PET-OMat-S (machine-learned potential) gives PbSi$_9$ [I$\bar{4}$] a ΔE$_f$ of 0.12 eV atom⁻¹.
GFN1-xTB (tight binding) predicts that ordered Ge$_{0.25}$Si$_{0.75}$ [R3m] has a lowest zone-center optical phonon frequency (negative if imaginary) of 79.61 cm⁻¹.
LDA (VWN) predicts that NiPt$_8$Fe$_7$ [Cmmm] (at 4 GPa) has an average DOS within approximately ±0.4 eV of the Fermi level of 0.967 states/eV per atom, a DOS spin polarization near E$_F$ of -24.60 % and a maximum site-projected spin moment of 2.828 μ_B.
PET-OMAD-S (machine-learned potential) gives a sheet of SnSe2 (+6% biaxial strain in its plane) (remark: without LO-TO splitting) a highest optical phonon frequency at Γ of 227 cm⁻¹.
WC+SOC predicts that Ni [Fm-3m] has an average DOS within approximately ±0.2 eV of the Fermi level of 1.636 states/eV per atom, a mean Fermi velocity ⟨v$_F$⟩ of 2.811 10⁵ m/s and a maximum site-projected spin moment of 0.599 μ_B. When it is measured, the ordered moment is 0.6 μB (for Ni, reduced to saturation at 0 K).
PBEsol predicts that Ti$_2$SrBaO$_6$ [Imm2] (+3.6% biaxial strain in the (010) plane) has a CBM effective mass of 0.94 m0.
RPBE gives Pd$_2$CaBaSi$_2$ [Pmm2] a V/N of 24.8 Å³ per atom.
MS2 predicts that MoWSeTe$_3$ [P3m1] (remark: doubtful: it includes the strain energy of another functional's geometry) has a ΔE$_f$ of -0.29 eV atom⁻¹.
PET-OMat-S (machine-learned potential) gives luzonite-type In3GaAs4 [P-43m] a Voigt–Reuss–Hill shear modulus of 26.94 GPa, a VRH Young's modulus of 68.67 GPa, an elastic constant C$_{11}$ of 74.72 GPa, an elastic constant C$_{12}$ of 38.73 GPa, an elastic constant C$_{44}$ of 35.31 GPa and an isotropic Poisson ratio (VRH) of 0.274.
PBE+D3(BJ) predicts that CaNTe$_3$ [R$\bar{3}$] has a V/N of 27.7 Å³ per atom.
r2SCAN gives Ga$_3$P$_2$Sb [P3m1] a V/N of 23.1 Å³ per atom.
PBEsol predicts that ordered In$_{0.5}$Sc$_{0.5}$N [P3m1] (-2% uniaxial strain along [1-100]) (remark: doubtful) has a m$_h$* (harmonic average over directions) of 0.504 m0.
LDA gives ordered Si$_{0.5}$Ge$_{0.5}$ [P3m1] (+2.25% shear strain between [1-100] and [0001]) an elastic strain energy of 1.601 meV atom⁻¹ and a shear stress τ of 1.087 GPa.
PBE predicts that nickeline (NiAs) has an average DOS within approximately ±0.2 eV of the Fermi level of 0.565 states/eV per atom and a mean Fermi velocity ⟨v$_F$⟩ of 5.408 10⁵ m/s.
PET-OMAD-S (machine-learned potential) predicts that ordered Sn$_{0.25}$Ge$_{0.75}$Se [Cm] has a V/N of 23.1 Å³ per atom.
PET-MAD-S 1.6 (machine-learned potential) gives VSiC$_2$ [P3m1] a V/N of 10.9 Å³ per atom.
WC gives w-BN [P63mc] a theoretical minimum vertical band gap of 8.162 eV. In the lab, BN (hexagonal (layered), P63/mmc) shows a smallest direct gap of 6.42 eV (film, 300 K, photocurrent excitation spectroscopy).
r2SCAN predicts that FeTlCoO$_4$ [Pnma] has a magnetic moment of 0.28 μ_B/atom.
PBE gives MnRhAuSn [F-43m] (at 15 GPa) an average DOS within approximately ±0.2 eV of the Fermi level of 0.564 states/eV per atom, a mean Fermi velocity ⟨v$_F$⟩ of 5.347 10⁵ m/s, a DOS spin polarization near E$_F$ of -25.05 % and a maximum site-projected spin moment of 3.501 μ_B.
PBEsol gives TaWAl6 [C2/m] a ρ$_{calc}$ of 7.170 g cm⁻³, an average distance from each atom to its closest neighbor of 2.687 Å, a lattice parameter a of 9.188 Å, a unit-cell edge length b of 3.856 Å, a c lattice constant of 7.553 Å and a β angle of the conventional unit cell of 114.3 deg.
PBEsol predicts that CoTi [P$\bar{6}$m2] has a lattice parameter a of 2.820 Å, a c lattice constant of 3.758 Å, a ρ$_{calc}$ of 6.852 g cm⁻³ and an average distance from each atom to its closest neighbor of 2.486 Å.
PBEsol gives ScGaCu$_2$O$_4$ [P$\bar{3}$m1] a lattice parameter a of 3.092 Å, a c lattice constant of 11.39 Å, a ρ$_{calc}$ of 5.383 g cm⁻³, an average distance from each atom to its closest neighbor of 1.884 Å, a shortest O–X distance (X in the first shell) of 1.820 Å and a longest center-to-vertex distance in the O coordination polyhedron of 2.032 Å.
PBEsol gives tetragonal scheelite BiVO4 [I41/a] (+0.75% uniaxial strain along [110]) a V/N of 12.6 Å³ per atom. Measurements on unstrained BiVO4 (Pbcn) find a volume of 13.46 Å³/atom (diffraction).
LDA predicts that SbNbO$_4$ [Cmmm] (at 4 GPa) has a V/N of 12.7 Å³ per atom. In the lab, SbNbO4 (Pna21) at ambient pressure shows a volume of 13.47 Å³/atom (diffraction).
r2SCAN predicts that ordered AlSb$_{0.5}$As$_{0.5}$ [Pmn2$_1$] has a ΔE$_f$ of -0.42 eV atom⁻¹.
PBEsol gives Y2LuScO6 [P-6m2] an elastic constant C$_{13}$ of 99.36 GPa, an elastic constant C$_{33}$ of 219.9 GPa, an elastic constant C$_{44}$ of 75.19 GPa, an isotropic Poisson ratio (VRH) of 0.309, a speed of sound (longitudinal, polycrystalline) of 6.465 km/s and a speed of sound (shear waves, polycrystal) of 3.396 km/s.
PBE predicts that Zn$_2$HgCd$_3$Se$_6$ [P3m1] (+0.75% biaxial strain in the (0001) plane) has a lattice parameter a of 4.295 Å, a c lattice constant of 21.01 Å, a ρ$_{calc}$ of 5.652 g cm⁻³, an average distance from each atom to its closest neighbor of 2.591 Å, a shortest Hg–X distance (X in the first shell) of 2.686 Å and a longest center-to-vertex distance in the Hg coordination polyhedron of 2.699 Å.
PBEsol predicts that NbAlSr$_2$O$_6$ [P4/mmm] (-0.75% uniaxial strain along [100]) (remark: doubtful) has a m$_h$* (harmonic average over directions) of 1.336 m0.
PBE gives Ga3Al3AsP5 [P1] (at 0.5 GPa) a longest center-to-vertex distance in the Al coordination polyhedron of 2.453 Å and a volumetric strain of -0.640 %.
GFN1-xTB (tight binding) gives MoNbS$_2$Se$_2$ [P3m1] a V/N of 17.6 Å³ per atom.
GW (G0W0@PBE) predicts that SnSc$_2$SrO$_6$ [R32] (at 8 GPa) has a theoretical minimum vertical band gap of 2.487 eV.
PBE predicts that B20 NiSi [P213] has an average DOS within approximately ±0.2 eV of the Fermi level of 0.350 states/eV per atom.